formula & symmetry & case & method & remark & result & measured \\
\hline
RbSb & P2_1/c & (010) facet, film 7.2 angstroms in thickness & DFT-PBEsol & - & CBM depth below vacuum 2.66 eV & - \\
Hf4FeGa & P4/mcc & substitutional Sn impurity at the Ga site, 1 out of 4 & hybrid DFT (HSE06) & - & N(E) within ~0.4 eV of EF 0.619 states/eV per atom & - \\
LiCl & - & slab cut parallel to the (110) plane, thickness ≈ 12 Å, Ag substituted for the outermost Li & DFT-PBEsol & - & E_vac − E_VBM 5.90 eV & - \\
YAgIn5 & P4/mmm & substitutional Al impurity at the In site (12-fold site), doped with 5% aluminum & DFT (r2SCAN) & - & cell parameter a 4.799 Å; c 7.390 Å; avg. dopant–NN distance (12 neighbors) 3.225 Å; relative change in volume per atom -1.036 % & - \\
Ca2Ni3GaGe4 & P-4m2 & neutral antisite Ni on the Ge sublattice (site 2 of 3), periodic cell with 30 atoms & DFT (r2SCAN) & - & average outward breathing displacement of the defect's nearest neighbours -0.001 Å; maximum host-atom displacement Δr_max 0.158 Å & - \\
LaMn2SiN & Cmcm & (100) facet, film 7.6 angstroms in thickness & N12 & not the ground state & N(E) within ~0.2 eV of EF 0.860 states/eV per atom; near-EF spin polarization -12.08 %; largest atomic spin magnetic moment 2.181 Bohr magnetons & - \\
TiNb2TaC4 & P4/mmm & neutral vacancy on the C sublattice (next to 2 Nb, 2 Ta and 2 Ti), 32-atom supercell, referenced to the pure elements & hybrid DFT (HSE06) & doubtful: it includes the strain energy of another functional's geometry & ΔEf 0.35 eV & - \\
LaCo2 & Fd-3m & substitutional Al impurity at the Co site, 1 out of 16 & PBEsol+DMFT & - & largest lasting magnetic moment of any d shell in the paramagnetic regime 0.416 Bohr magnetons; largest instantaneous d-electron local moment 1.505 Bohr magnetons & - \\
Zr3Ir & C2 & substitutional Cu impurity at the Ir site, 1 out of 8 & r2SCAN+rVV10 & doubtful: it includes the strain energy of another functional's geometry & substitution energy E_sub 2.10 eV & - \\
GaAlNAs & Cm & neutral Al-on-Ga antisite (next to 3 N), 36-atom cell, from the pure elements & DFT-PBEsol & - & ΔEf -1.17 eV & - \\
Mg4HfZrFe2Rh8 & I4/mmm & - & DFT-PBEsol & - & D_calc 9.160 g/cm^3; mean nearest-neighbour distance 2.655 Å; cell parameter a 6.167 Å; c 12.41 Å; average nearest-neighbor distance around Zr (CN = 8) 2.721 Å; average nearest-neighbor distance around Hf (CN = 8) 2.713 Å & - \\
CuAlTe2 & I-42d & substitutional Re impurity at the Al site, 1 out of 8 & DFT (r2SCAN) & - & substitution energy E_sub 3.87 eV & - \\
Ti2In2N & R-3m & (10-11) surface, 5.4 Å film & DFT (LDA) & - & N(E) within ~0.2 eV of EF 0.952 states/eV per atom & - \\
LiSr3TaO6 & R-3c & neutral antisite Li on the Ta sublattice, periodic cell with 44 atoms & DFT-PBEsol & - & calculated largest energy gap near the Fermi level 3.674 eV; calculated energy separation between the highest filled and lowest empty states 0.142 eV & - \\
UTcC2 & Pnma & (001) facet, film 16.4 angstroms in thickness & hybrid DFT (HSE06) & doubtful: it includes the strain energy of another functional's geometry & surface energy 2.87 J/m2 & - \\
Rb2GeBr2I2 & I4/mmm & - & DFT-PBEsol & - & electron band mass 0.17 m0 & - \\
RhNiAl2 & P4/mmm & substitutional Pt impurity at the Rh site (next to 8 Al and 6 Ni), doped with 16.7% platinum & hybrid DFT (HSE06) & doubtful: the cells may differ in a second way, such as a distortion that only some of them made, so their differences needn't come from the stated change & N(E) within ~0.4 eV of EF 0.348 states/eV per atom & - \\
HfNb3C4 & Cmmm & substitutional Sc impurity at the Nb site (site 1 of 2), 1 out of 12 & DFT (r2SCAN) & - & N(E) within ~0.4 eV of EF 0.301 states/eV per atom & - \\
RhNiCu2 & C2/m & - & DFT-PBEsol & - & enthalpy of formation 0.05 eV/atom & - \\
ScPt6Al & P4/mmm & neutral Al-on-Sc antisite, 32-atom cell & DFT-PBEsol & - & N(E) within ~0.4 eV of EF 0.556 states/eV per atom & - \\
TiAg3Zn12 & P4/mmm & substitutional In impurity at the Ag site (site 1 of 2), 1 out of 6 & DFT (r2SCAN) & - & cell parameter a 3.974 Å; c 15.26 Å; avg. dopant–NN distance (12 neighbors) 2.840 Å; relative change in volume per atom 1.820 % & - \\
TaTe4 & C2/c & substitutional Sc impurity at the Ta site, 1 out of 6 & hybrid DFT (HSE06) & - & calculated energy separation between the highest filled and lowest empty states 0.000 eV & - \\
La2RhSn4 & Amm2 & (110) facet, film 4.8 angstroms in thickness & DFT (r2SCAN) & - & work function Φ 3.42 eV & - \\
Rh2Al5 & P6_3/mmc & - & DFT (r2SCAN) & - & enthalpy of formation -0.80 eV/atom & - \\
Mn2CoSb & F-43m & (110) surface, 8.3 Å film & PBEsol+DMFT & - & largest lasting magnetic moment of any d shell in the paramagnetic regime 3.697 Bohr magnetons; largest instantaneous d-electron local moment 3.812 Bohr magnetons & - \\
Hf5C4N & C2/m & (100) surface, 14.1 Å film & DFT-PBEsol & - & work function Φ 4.06 eV & - \\
Ba2BiNbO6 & R3 & - & DSH & - & calculated largest energy gap near the Fermi level 4.830 eV; calculated energy separation between the highest filled and lowest empty states 4.830 eV & Ba2BiNbO6 (double perovskite, R-3): band gap = 2.8 eV (film, 300 K, UV-vis-NIR absorption) \\
Hf3ZrS2Se6 & Pm & isolated sheet, 2L & mTASK & doubtful & electron band mass 0.44 m0 & - \\
Ti5Ni4Pd2Al & Imm2 & - & EAM (force field) & - & polycrystalline shear modulus in the Voigt-Reuss-Hill approximation 32.12 GPa; VRH-averaged elastic modulus E 88.46 GPa; maximum zone-centre vibrational frequency of the computational cell 283.8 cm-1; energy of mixing ΔE_mix (reference states: Ti5Ni6Al and Ti5Pd6Al, both in space group Immm) 23.16 meV per atom; Poisson's ratio (Hill) 0.377; longitudinal sound velocity vl (polycrystalline) 4.968 km/s & - \\
Ir2CoNiAl4 & P4/mmm & neutral antisite Al on the Ni sublattice, periodic cell with 32 atoms & PBEsol+DMFT & - & largest lasting magnetic moment of any d shell in the paramagnetic regime 0.359 Bohr magnetons; largest instantaneous d-electron local moment 1.373 Bohr magnetons & - \\
YNi4Sb2 & P4_2/mnm & (100) facet, film 3.7 angstroms in thickness & hybrid DFT (HSE06) & - & N(E) within ~0.2 eV of EF 0.482 states/eV per atom & - \\
Fe10Si & - & slab cut parallel to the (100) plane, thickness ≈ 10 Å, Ni substituted for the outermost Fe & optB88-vdW & - & calculated energy band gap 0.00 eV & - \\